DFT results

Calculations on CeRu2CP in Cmcm (+0.75% biaxial strain in the (001) plane) with r²SCAN yield a lattice constant a of 3.890 Å, a lattice constant b of 11.12 Å, a lattice constant c of 6.993 Å, a density of 8.463 g/cm³, a mean distance to the nearest neighbour of 2.148 Å and a shortest distance from Ce to its first shell of neighbours of 2.673 Å. When CeRu2CP (Cmcm) is measured, a = 3.89 Å (on the paper's own axes).

With HSE, we obtain for Sr2MgH6 in P-3m1 (+1% uniaxial strain along [11-20]) a lattice constant a of 5.476 Å, a lattice constant c of 4.179 Å, a density of 3.129 g/cm³, a mean distance to the nearest neighbour of 2.082 Å, a shortest distance from H to its first shell of neighbours of 1.941 Å and a longest distance from H to its first shell of neighbours of 1.953 Å. Experimentally, unstrained Sr2MgH6 (P-3m1) has a = 5.561, c = 4.171 Å (293 K, powder diffraction).

With GGA-PBEsol, we obtain for CsNa₂VO₄ in I-42m a lattice constant a of 5.869 Å, a lattice constant c of 7.688 Å, a density of 3.684 g/cm³ and a mean distance to the nearest neighbour of 2.035 Å.

With r²SCAN, we obtain for Ti₄Al₂CN in P-31m (at 10 gigapascals) a lattice constant a of 5.140 Å, a lattice constant c of 13.35 Å, a density of 4.429 g/cm³, a mean distance to the nearest neighbour of 2.236 Å, a shortest distance from Al to its first shell of neighbours of 2.763 Å and a longest distance from Al to its first shell of neighbours of 2.968 Å. As measured, Ti2AlC0.5N0.5 (alloy, hexagonal, P63/mmc) at ambient pressure has a density of 4.2 g/cm³ (polycrystal, experimental density).

Calculations on ordered Cd₀.₇₅Hg₀.₂₅Se in Pm (-3.6% (100) biaxial strain) with r²SCAN yield a lattice constant a of 7.337 Å, a lattice constant b of 4.198 Å, a lattice constant c of 7.260 Å, a density of 6.339 g/cm³, a mean distance to the nearest neighbour of 2.626 Å and a shortest distance from Se to its first shell of neighbours of 2.623 Å.

Calculations on Sr₂PtZn₃Ga₄ in P-4m2 with r²SCAN yield a lattice constant a of 4.342 Å, a lattice constant c of 10.63 Å, a density of 7.000 g/cm³ and a mean distance to the nearest neighbour of 2.715 Å.

Calculations on Sc₂MnRh₃ in P-3m1 with r²SCAN yield a lattice constant a of 4.471 Å, a lattice constant c of 5.450 Å, a density of 7.984 g/cm³ and a mean distance to the nearest neighbour of 2.687 Å.

With r²SCAN, we obtain for MoOs₃ in Pmmn (+1.5% (100) biaxial strain) a lattice constant a of 4.324 Å, a lattice constant b of 5.591 Å, a lattice constant c of 4.855 Å, a density of 18.86 g/cm³, a mean distance to the nearest neighbour of 2.694 Å and a shortest distance from Mo to its first shell of neighbours of 2.696 Å.

With GGA-PBEsol, we obtain for CdSn₄Se₅ in I4/m (+1.5% (001) biaxial strain) a lattice constant a of 9.434 Å, a lattice constant c of 5.886 Å, a density of 6.226 g/cm³, a mean distance to the nearest neighbour of 2.902 Å, a shortest distance from Sn to its first shell of neighbours of 2.937 Å and a longest distance from Sn to its first shell of neighbours of 3.152 Å.

Calculations on Cs₂GeClBr₃ in Immm (-2% (001) biaxial strain) with HSE yield a lattice constant a of 5.228 Å, a lattice constant b of 5.439 Å, a lattice constant c of 18.31 Å, a density of 3.913 g/cm³, a mean distance to the nearest neighbour of 3.004 Å and a shortest distance from Cl to its first shell of neighbours of 2.614 Å.

With r²SCAN, we obtain for In₅N₂PAs₂ in R3m a lattice constant a of 3.962 Å, a lattice constant c of 49.36 Å, a density of 5.813 g/cm³ and a mean distance to the nearest neighbour of 2.367 Å.

Calculations on InSb in Cmcm with r²SCAN yield a lattice constant a of 6.079 Å, a lattice constant b of 6.165 Å, a lattice constant c of 18.41 Å, a density of 6.831 g/cm³, a mean distance to the nearest neighbour of 2.968 Å and a shortest distance from Sb to its first shell of neighbours of 2.855 Å. Experimentally, InSb (F-43m) has a density of 5.775 g/cm³ (298 K).

Calculations on BaPb₂Nb₂O₈ in R3m with HSE yield a lattice constant a of 6.068 Å, a lattice constant c of 21.12 Å, a density of 6.403 g/cm³ and a mean distance to the nearest neighbour of 1.962 Å.

Calculations on Sr₅N₂Se₂ in C2/m with HSE yield a lattice constant a of 14.22 Å, a lattice constant b of 5.034 Å, a lattice constant c of 8.125 Å, a density of 4.348 g/cm³, a mean distance to the nearest neighbour of 2.677 Å and a β of the conventional cell of 125.0 °.

With HSE, we obtain for CSi₅ in R32 (+1% (0001) biaxial strain) a lattice constant a of 6.227 Å, a lattice constant c of 17.56 Å, a density of 2.576 g/cm³, a mean distance to the nearest neighbour of 2.038 Å, a shortest distance from C to its first shell of neighbours of 1.744 Å and a longest distance from C to its first shell of neighbours of 1.744 Å.

With r²SCAN, we obtain for Sc2Pt8As in P4/mmm a lattice constant a of 3.987 Å, a lattice constant c of 11.14 Å, a density of 16.18 g/cm³ and a mean distance to the nearest neighbour of 2.691 Å.

Calculations on InMgSb in R3m (-3.6% (0001) biaxial strain) with r²SCAN yield a lattice constant a of 4.286 Å, a lattice constant c of 30.29 Å, a density of 5.393 g/cm³, a mean distance to the nearest neighbour of 2.926 Å, a shortest distance from Sb to its first shell of neighbours of 2.911 Å and a longest distance from Sb to its first shell of neighbours of 3.376 Å.

With r2SCAN+rVV10, we obtain for InGa₅N₅As in P3m1 a lattice constant a of 3.154 Å, a lattice constant c of 19.17 Å, a density of 6.120 g/cm³ and a mean distance to the nearest neighbour of 2.005 Å.

With r²SCAN, we obtain for YLuAu6 in Pmm2 (+0.75% uniaxial strain along [001]) a lattice constant a of 4.974 Å, a lattice constant b of 6.108 Å, a lattice constant c of 5.124 Å, a density of 15.42 g/cm³, a mean distance to the nearest neighbour of 2.945 Å and a shortest distance from Y to its first shell of neighbours of 2.991 Å.

Calculations on Ga₂Al₄N₅As in P3m1 with r²SCAN yield a lattice constant a of 3.221 Å, a lattice constant c of 16.38 Å, a density of 4.426 g/cm³ and a mean distance to the nearest neighbour of 1.946 Å.

With GGA-PBEsol, we obtain for Au₄Ag₂In₃ in C2/m a lattice constant a of 9.345 Å, a lattice constant b of 3.271 Å, a lattice constant c of 11.35 Å, a density of 13.13 g/cm³, a mean distance to the nearest neighbour of 2.782 Å and a β of the conventional cell of 100.8 °.

Calculations on Bi₂RuFeO₆ in Cm with r²SCAN yield a lattice constant a of 5.769 Å, a lattice constant b of 5.655 Å, a lattice constant c of 8.082 Å, a density of 8.453 g/cm³, a mean distance to the nearest neighbour of 2.019 Å and a β of the conventional cell of 91.57 °.

Calculations on L21 TiFe₂Ge with r²SCAN yield a lattice constant a of 5.738 Å, a density of 8.162 g/cm³ and a mean distance to the nearest neighbour of 2.485 Å.

With r²SCAN, we obtain for In₅N₂Sb₃ in Imm2 (at 3 gigapascals) a lattice constant a of 3.358 Å, a lattice constant b of 24.35 Å, a lattice constant c of 5.514 Å, a density of 7.125 g/cm³, a mean distance to the nearest neighbour of 2.456 Å and a shortest distance from In to its first shell of neighbours of 2.107 Å.